r²SCAN+rVV10 gives Li2AgAs (Cmcm, No. 63) a ΔHf of -0.50 eV/atom. G0W0 with spin-orbit coupling predicts that CsIBr2 (R-3m) has a theoretical E_gap of 3.92 eV. perturbation theory for the dielectric response (r²SCAN) gives TlGeBrF2 (P21/m) an optical dielectric constant entering the Fröhlich polaron model of 3.86. r²SCAN+D4 predicts that UO2Br2 (I4/mmm, No. 139) has a ΔHf of -2.33 eV/atom. When UO2Br2 (phase not stated) is measured, the formation enthalpy is -1132.6 kJ/mol (298 K). r2SCAN meta-GGA predicts that ordered MnSb0.5As0.5 (P-6m2, No. 187) has a density ρ of 6.49 g cm⁻³, an E_compound − E_competing phases of 38 meV atom⁻¹, a cohesive energy of 3.27 eV/atom and a N(EF) of 0.42 per eV per atom. r2SCAN meta-GGA gives AlNbO4 (I41md, No. 109) (temperature: 300) a 4ph scattering rate Γ_4ph normalised by the total rate for heat-carrying modes at room temperature (BTE with r2SCAN force constants) of 12 % and a phonon mean-free-path at a normalised accumulated thermal conductivity of 0.5 at room temperature (Peierls–Boltzmann equation, r²SCAN) of 10.7 nm. r²SCAN+rVV10 predicts that RbCd4As3 (P4/mmm, No. 123) has a total magnetic moment per atom of 0.00 Bohr magnetons per atom. HSE06 hybrid DFT predicts that CsF (P63/mmc, No. 194) has a theoretical direct band gap of 7.46 eV. HSE06 hybrid DFT gives rhombohedral SrUO4 a theoretical E_gap of 3.58 eV. r²SCAN+rVV10 predicts that Ba4AcSbTe4 (I4/mmm, No. 139) has a total magnetic moment per atom of 0.00 Bohr magnetons per atom. vdW-DF3-opt2 predicts that La2GeI2 (R-3m, No. 166) has an exfoliation energy per unit area of 13.8 meV/Å². r²SCAN+rVV10 predicts that La2ThBe3Si3 (I41md, No. 109) has a maximum atomic magnetic moment μ_max of 0.10 Bohr magnetons, a Js of 0.05 T and an absolute spin polarisation at the Fermi level of 7 %. DFT (PBE) predicts that ZrO2 (Pnma, No. 62) has a theoretical E_gap of 4.10 eV. In the lab, ZrO2 (phase not stated) shows a band gap of 5.8 eV. r²SCAN+rVV10 predicts that KSi2P3 (C2/c, No. 15) has an average volume per atom of 22.3 Å^3/atom. In experiments on it, the volume is 22.44 Å³/atom (296 K, diffraction). r2SCAN meta-GGA predicts that PdInSb (I4/mmm) has a width of the photon-energy interval showing hyperbolic behaviour of 0.00 eV and a minimum ħω_p over polarizations of 5.19 eV. r²SCAN+rVV10 predicts that TlNdS2 (Fd-3m) has an average volume per atom of 27.4 Å^3/atom.